DFT results

Formula  Space group  System  Functional  Remark  Calculated band gap [eV]  measured
cubic LaAlO₃  -  ε_biax = -1% in the (111) plane  r2SCAN  -  4.03  unstrained LaAlO3 (perovskite, R-3c): band gap 5.6 eV
Hf₅S₆Se₂Te₂  Cm, #8  under uniaxial strain of +2% in the [100] direction  optB88-vdW  -  0.00  -
scandium zinc indium oxide (ScZnInO₄)  R3m, #160  ε_biax = +0.75% in the (112̄0) plane  LDA  -  1.63  -
ordered Si₀.₅Ge₀.₅O₂  Cmmm, #65  -  HSE06@PBE  -  5.37  -
bismutocolumbite (BiNbO₄)  -  -  HSE06@PBE  -  4.56  optical gap 3.08 eV (at an unstated temperature, by diffuse reflectance, on a polycrystal)
InGaSb2  P3m1  at 0.5 GPa  PBE  -  0.00  Ga0.5In0.5Sb (alloy, F-43m) at ambient pressure: band gap 0.43 eV
calcium titanium oxide (CaTiO₃)  Amm2, #38  -  GW (G0W0 from PBE)  -  4.02  CaTiO3 (orthorhombic, Pnma): band gap 3.6 eV
gallium aluminum oxide (GaAlO₃)  R32, #155  -  PBE0  -  6.31  GaAlO3 (alloy, R-3c): band gap 6.45 eV (film, XPS energy-loss onset)
α-Si₃N₄  -  -  GFN1-xTB (tight binding)  -  5.10  optical gap 5.6 eV (powder, diffuse reflectance edge)
PbSrZrSnO₆  P4/mmm, #123  under an applied pressure of 7.5 GPa  r2SCAN+rVV10  -  3.19  -
H₂NiSO₅  C2/c, #15  -  LDA  -  0.83  -
Nb₂CN  P4/mmm, #123  ε_biax = +1% in the (001) plane  r2SCAN  -  0.00  -
gallium scandium aluminum nitride (Ga₃ScAl₂N₆)  P31m, #157  ε_biax = +1% in the (0001) plane  LDA  -  2.54  -
TiMoCN  Cm, #8  biaxially strained by -3.6% in the (001) plane, cell otherwise fixed  LDA  -  0.00  -
aluminum selenide (Al₂Se₃)  P3̄m1, #164  under uniaxial strain of +2.4% in the [11̄00] direction  LDA  doubtful: the gap is so narrow that the bands may be crossed or inverted  0.06  unstrained Al2Se3 (defect wurtzite, P63mc): band gap 3.1 eV (300 K)
strontium hafnium zirconium oxide (Sr₂HfZrO₆)  Fm3̄m, #225  -  PBEsol  -  3.52  -
KBO₂  Fd3̄m, #227  -  PBEsol  -  5.80  -
molybdenum chromium nitride (Mo₂CrN₃)  Cmc2₁, #36  biaxially strained by +2.4% in the (001) plane, cell otherwise fixed  PBEsol  -  0.00  -
Ti₁₂In₂TlSn intermetallic  P6̄m2, #187  [0001] axis strained by +2.25%, remaining dimensions unchanged  PW91  -  0.00  -
Tl₂Al₂SSe₃  P3m1, #156  under uniaxial strain of -2.4% in the [11̄00] direction  PBEsol+D3  -  0.58  -
MgAl2ZrO6  R32  -  HSE06@PBE  -  5.61  -
lead hafnium sulfide (PbHfS₃)  Pnma, #62  under uniaxial strain of -1.5% in the [010] direction  HSE06@PBE  -  2.35  -
lanthanum aluminum selenide (LaAlSe₃)  I4̄m2, #119  -  HSE06  -  0.59  -
rock-salt SnSb  Fm3̄m, #225  under uniaxial strain of -2% in the [111] direction  r2SCAN  -  0.00  unstrained SnSb (phase not stated): band gap 0 eV (a metal, no gap)